DFT results

In the lab, Mg2Si (Fm-3m) shows a volume of 21.34 Å³/atom (diffraction). GGA-PBEsol gives β-Mg2Si a cell volume per atom of 21 Å3/atom.
r2SCAN+rVV10 predicts that PtRh (space group P-6m2) has a cell volume per atom of 15 Å3/atom.
r²SCAN gives monoclinic Ga4Se5S (space group Cm, No. 8) a cell volume per atom of 27 Å3/atom.
r²SCAN gives rhombohedral MgZnO2 (space group R3m, No. 160) a cell volume per atom of 12 Å3/atom.
r2SCAN+rVV10+SOC predicts that tetragonal CsSn2F5 (space group I4/mmm, No. 139) has a cell volume per atom of 18 Å3/atom.
In the lab, AlN (P63mc) shows a volume of 10.43 Å³/atom (diffraction). AM05 gives AlN (space group Fm-3m) a cell volume per atom of 8 Å3/atom.
HSE predicts that rhombohedral InGaP2 (space group R3m, No. 160) has a cell volume per atom of 23 Å3/atom.
HSE gives tetragonal LiFeF4 (space group I-4, No. 82) a cell volume per atom of 25 Å3/atom.
HISS gives orthorhombic In5Sb3Te3 (space group Pmm2, No. 25) a cell volume per atom of 36 Å3/atom.
In the lab, BaAl2Ge2 (I4/mmm) shows a volume of 23.56 Å³/atom (diffraction). GGA-PBEsol predicts that orthorhombic BaAl2Ge2 (space group Fmmm, No. 69) has a cell volume per atom of 22 Å3/atom.
GGA-PBEsol gives rhombohedral TiCrC2 (space group R3m, No. 160) a cell volume per atom of 9 Å3/atom.
PET-OMAD-S+D3(BJ) (machine-learned potential) predicts that orthorhombic BaSrCaAs2 (space group Cmc21, No. 36) (remark: doubtful: it relaxed to a cell whose proportions differ from the given one's by over 8%) has a cell volume per atom of 30 Å3/atom.